compound & symmetry & measured & method & mean atomic volume [Å3/atom] \\
\hline
VMn & Pm-3m & volume = 12.19 Å³/atom (diffraction) & r2SCAN & 13.2 \\